AgAlSe2 (space group P212121); HSE06; calculated least direct gap 2.53 eV [measured: AgAlSe2 (I-42d): band gap 2.55 eV]
orthorhombic NaAu₂Tl (space group Cmcm, No. 63); r2SCAN; density 10.50 g/cm³; energy above competing phases 99 meV/atom; cohesive energy 2.69 eV/atom; states at Fermi level 0.36 per eV per atom
hexagonal LaY₃Rh₃PtSbTe₃ (space group P6₃mc, No. 186); HSE06; calculated band gap 0.00 eV
monoclinic Rb₂Si₄O₉ (space group C2/m, No. 12), (001) facet; r2SCAN; ionization potential 5.11 eV
triclinic Cu₂Hg₃Ga₂S₂Cl₆ (space group P-1, No. 2), (100) facet; r2SCAN (remark: perhaps lowered by a distortion); surface energy 0.10 J/m2
monoclinic YC (space group C2/m, No. 12); vdW-DF3-opt2; magnetic moment 0.00 μB/atom
monoclinic Sr₁₈NiTi₈O₃₆ (space group C2/m, No. 12); r2SCAN; magnetic moment 0.00 μB/atom
rhombohedral Sc₂BS (space group R-3m, No. 166); a learned potential, on a structure that the potential relaxed and DFT didn't; volume by a learned potential, on a structure that it relaxed and DFT didn't 16.13 Å³ per atom; formation energy by a learned potential, on a structure that it relaxed and DFT didn't -1.191 eV per atom; energy above rivals by a learned potential, on a structure that it relaxed and DFT didn't 217 meV per atom